Simulation summary

## FeTi in Pm-3m
EAM (force field) results
G$_{VRH}$: 55.60 GPa
polycrystalline Young's modulus (Hill): 147.4 GPa
elastic stiffness c11: 175.2 GPa
elastic stiffness c12: 124.0 GPa
elastic stiffness c44: 92.83 GPa
Poisson's ratio ν$_H$ in the Hill approximation: 0.326
expt.: C11 = 310 GPa (B2 (CsCl type), ultrasonic resonance and velocity), C12 = 86 GPa (B2 (CsCl type), ultrasonic resonance and velocity), C44 = 74.9 GPa (B2 (CsCl type), ultrasonic resonance and velocity)

## KGdCr$_2$O$_6$ in No. 123, -4.5% biaxial strain in the (001) plane
DFT-PBE results
calculated band gap E$_g$: 0.0 eV

## L12 MgAg$_3$ in No. 221, +0.5% biaxial strain in the (001) plane
DFT (LDA) results
electronic DOS in a window of about ±0.2 eV centered on the Fermi energy: 0.286 states/eV per atom
⟨v$_F$⟩: 12.51 10⁵ m/s

## SrPbNb$_2$O$_6$ in No. 123
DFT-PBE results
remark: doubtful: it includes the strain energy of another functional's geometry
formation enthalpy: -2.3 eV/atom